Calculated properties

We ran GGA-PBEsol on Mg2InSn (Cmmm) and found that its incompressibility is 49 GPa.
When orthorhombic PtPb4 (Ccce) is calculated with GGA-PBEsol, the incompressibility is 54 GPa.
When In3GaSb4 (P-43m) is calculated with MACE-MPA-0+D3(BJ) (machine-learned potential), the incompressibility is 47 GPa.
We ran SevenNet-l3i5 (machine-learned potential) on monoclinic GeCN2O (Cc) and found that its incompressibility is 107 GPa.
When orthorhombic Zr2TiWSi8 (C222) is calculated with PET-MAD-S 1.6 (machine-learned potential), the incompressibility is 140 GPa.
We ran MACE-MPA-0 (machine-learned potential) on Hf4TaC5 (I4/m) and found that its incompressibility is 307 GPa.
We ran DFT-LDA on monoclinic BPS2O2 (C2) and found that its incompressibility is 58 GPa.
When orthorhombic ordered Ta0.5Nb0.5N (Imm2) is calculated with PET-MAD-S 1.6 (machine-learned potential), the incompressibility is 274 GPa.
We ran SevenNet-l3i5 (machine-learned potential) on orthorhombic Ti2GaSi (Pmc21) and found that its incompressibility is 133 GPa.
We ran MACE-MPA-0 (machine-learned potential) on monoclinic GePbSi2C3Sn (Pm) and found that its incompressibility is 102 GPa.
We ran MACE-MPA-0 (machine-learned potential) on triclinic ordered YTa0.5Nb0.5O4 (P-1) and found that its incompressibility is 174 GPa.
When HfTiGe2Si2 (C2) is calculated with PET-OMat-S (machine-learned potential), the incompressibility is 121 GPa.
When monoclinic AgSbBr4 (P2/m) is calculated with PBE+D3(BJ), the incompressibility is 16 GPa.
When rhombohedral ordered Al0.75In0.25Sb0.25As0.75 (R3m) is calculated with MACE-MPA-0 (machine-learned potential), the incompressibility is 62 GPa.
In the lab, AlN (Fm-3m) shows a bulk modulus of 295 GPa (powder, diamond anvil cell equation of state). We ran MACE-MPA-0 (machine-learned potential) on AlN (Fm-3m) and found that its incompressibility is 249 GPa.
When monoclinic Sn3S2Se4 (C2/m) is calculated with SevenNet-0+D3(BJ) (machine-learned potential), the incompressibility is 32 GPa.